How well do first-principles methods describe chalcopyrite CuGaSe2?

### Volume
| source | value | notes |
|---|---|---|
| measured | 21.76 Å³/atom | 293 K, diffraction |
| PET-MAD-S 1.6 (machine-learned potential) | 21.88 Å³/atom | calculated |
| DFT-HSE06 | 22.16 Å³/atom | calculated |
| BEEF-vdW | 23.3 Å³/atom | calculated |
| CHGNet 0.3.0+D3(BJ) (machine-learned potential) | 21.61 Å³/atom | calculated |
| DFT (LDA) | 20.97 Å³/atom | calculated |
| DFT-PBEsol | 21.53 Å³/atom | calculated |
| DFT-PBE | 22.7 Å³/atom | calculated |
| optB88-vdW | 22.67 Å³/atom | calculated |
| PBE0 | 22.11 Å³/atom | calculated |
| vdW-DF-C09 | 22.34 Å³/atom | calculated |
| RPBE | 24.57 Å³/atom | calculated |
| TM | 21.53 Å³/atom | calculated |
| DFT-r2SCAN | 21.81 Å³/atom | calculated |
| LAK | 22.99 Å³/atom | calculated |